DFT results

When BaCdF$_{4}$ in R$\bar{3}$m is calculated with revPBE+D3(BJ), the Hill-averaged shear modulus G$_{H}$ is 11.27 GPa, the E$_{Hill}$ is 31.98 GPa, the C$_{11}$ is 72.87 GPa, the C$_{12}$ is 65.50 GPa and the C$_{13}$ is 53.38 GPa.
When Na$_{4}$AgTl$_{3}$ in P$\bar{4}$m2 is calculated with PET-OMAD-S (machine-learned potential), the Hill-averaged shear modulus G$_{H}$ is 9.93 GPa, the E$_{Hill}$ is 26.26 GPa, the C$_{11}$ is 44.75 GPa, the C$_{12}$ is 6.72 GPa, the C$_{13}$ is 22.71 GPa and the C$_{33}$ is 28.44 GPa.
When TiNbSi$_{2}$ in Pmm2 is calculated with PET-OMat-S (machine-learned potential), the Hill-averaged shear modulus G$_{H}$ is 60.78 GPa, the E$_{Hill}$ is 159.8 GPa, the VRH Poisson's ratio is 0.315, the aggregate compressional wave velocity V$_{P}$ is 6.519 km/s, the isotropic aggregate V$_{S}$ is 3.391 km/s and the Debye characteristic temperature from elastic data is 453.4 K.
We ran MACE-MPA-0 (machine-learned potential) on LuY2N3 in P-3m1 and found that its Hill-averaged shear modulus G$_{H}$ is 123.8 GPa, its E$_{Hill}$ is 295.1 GPa, its C$_{11}$ is 324.3 GPa, its C$_{12}$ is 76.53 GPa, its C$_{13}$ is 73.96 GPa and its C$_{33}$ is 338.1 GPa.
We ran PBEsol on Na$_{2}$TaNbO$_{6}$ in R3 and found that its Hill-averaged shear modulus G$_{H}$ is 66.20 GPa, its E$_{Hill}$ is 169.4 GPa, its C$_{11}$ is 236.4 GPa, its C$_{12}$ is 74.16 GPa and its C$_{13}$ is 77.34 GPa.
When NbW3 in P2/m is calculated with SevenNet-0 (machine-learned potential), the Hill-averaged shear modulus G$_{H}$ is 40.60 GPa, the E$_{Hill}$ is 116.2 GPa, the VRH Poisson's ratio is 0.431, the aggregate compressional wave velocity V$_{P}$ is 4.554 km/s, the isotropic aggregate V$_{S}$ is 1.588 km/s and the Debye characteristic temperature from elastic data is 210.6 K.
We ran LDA on TiZn in Pm$\bar{3}$m (on the lattice of MnZn) and found that its Hill-averaged shear modulus G$_{H}$ is 89.89 GPa, its E$_{Hill}$ is 243.2 GPa, its C$_{11}$ is 317.5 GPa, its C$_{12}$ is 253.7 GPa, its C$_{44}$ is 174.2 GPa and its VRH Poisson's ratio is 0.353.
We ran PET-OMat-S (machine-learned potential) on Ti$_{3}$MoAl$_{8}$ in Imm2 and found that its Hill-averaged shear modulus G$_{H}$ is 62.77 GPa, its E$_{Hill}$ is 158.7 GPa, its VRH Poisson's ratio is 0.264, its aggregate compressional wave velocity V$_{P}$ is 6.995 km/s, its isotropic aggregate V$_{S}$ is 3.959 km/s and its Debye characteristic temperature from elastic data is 523.1 K.
When AuGaPAs in R3m is calculated with PET-MAD-S 1.6 (machine-learned potential), the Hill-averaged shear modulus G$_{H}$ is 26.13 GPa, the E$_{Hill}$ is 70.36 GPa, the C$_{11}$ is 106.3 GPa, the C$_{12}$ is 46.77 GPa, the C$_{13}$ is 61.00 GPa and the C$_{33}$ is 157.1 GPa.
As measured, unstrained YS (Fm-3m) has a Young's modulus of 125.5 GPa (single crystal, isotropic average of ultrasonic single-crystal elastic constants), a C11 of 250 GPa, a C12 of 20 GPa and a C44 of 30 GPa. As measured, unstrained YS (NaCl type, Fm-3m) has a shear modulus of 48.88 GPa (polycrystal) and a Poisson's ratio of 0.284 (polycrystal). When yttrium monosulfide (YS) in Fm$\bar{3}$m (on the lattice of ScS) is calculated with PET-OMat-S (machine-learned potential), the Hill-averaged shear modulus G$_{H}$ is 49.67 GPa, the E$_{Hill}$ is 136.8 GPa, the C$_{11}$ is 454.2 GPa, the C$_{12}$ is 51.73 GPa, the C$_{44}$ is 8.48 GPa and the VRH Poisson's ratio is 0.377.
We ran SevenNet-l3i5 (machine-learned potential) on HfSiC2 in R3m (remark: doubtful: the cell is unstable against strain in DFT) and found that its Hill-averaged shear modulus G$_{H}$ is 59.90 GPa, its E$_{Hill}$ is 160.4 GPa, its C$_{11}$ is 282.4 GPa, its C$_{12}$ is 116.7 GPa, its C$_{13}$ is 98.22 GPa and its C$_{33}$ is 305.4 GPa.
When B$_{2}$NP in P$\bar{6}$m2 is calculated with LDA, the Hill-averaged shear modulus G$_{H}$ is 52.48 GPa, the E$_{Hill}$ is 133.5 GPa, the C$_{11}$ is 483.6 GPa, the C$_{12}$ is 223.1 GPa and the C$_{13}$ is 4.29 GPa.
When CoAg$_{2}$Cu in R3m is calculated with PET-OMat-S (machine-learned potential), the Hill-averaged shear modulus G$_{H}$ is 36.21 GPa, the E$_{Hill}$ is 98.43 GPa, the C$_{11}$ is 188.1 GPa, the C$_{12}$ is 99.43 GPa, the C$_{13}$ is 74.28 GPa and the C$_{33}$ is 179.6 GPa.
When Al$_{2}$PAs in P$\bar{4}$m2 is calculated with GFN1-xTB (tight binding), the Hill-averaged shear modulus G$_{H}$ is 33.47 GPa, the E$_{Hill}$ is 86.43 GPa, the C$_{11}$ is 122.2 GPa, the C$_{12}$ is 31.28 GPa, the C$_{13}$ is 54.04 GPa and the C$_{33}$ is 97.67 GPa.
When Pt$_{7}$Sb in Fm$\bar{3}$m is calculated with PBEsol, the Hill-averaged shear modulus G$_{H}$ is 42.62 GPa, the E$_{Hill}$ is 121.0 GPa, the C$_{11}$ is 295.3 GPa, the C$_{12}$ is 231.2 GPa, the C$_{44}$ is 51.60 GPa and the VRH Poisson's ratio is 0.420.
We ran SevenNet-l3i5 (machine-learned potential) on RuNi$_{5}$Cu in P$\bar{6}$m2 and found that its Hill-averaged shear modulus G$_{H}$ is 61.70 GPa, its E$_{Hill}$ is 166.8 GPa, its C$_{11}$ is 292.7 GPa, its C$_{12}$ is 167.1 GPa, its C$_{13}$ is 115.9 GPa and its C$_{33}$ is 307.8 GPa.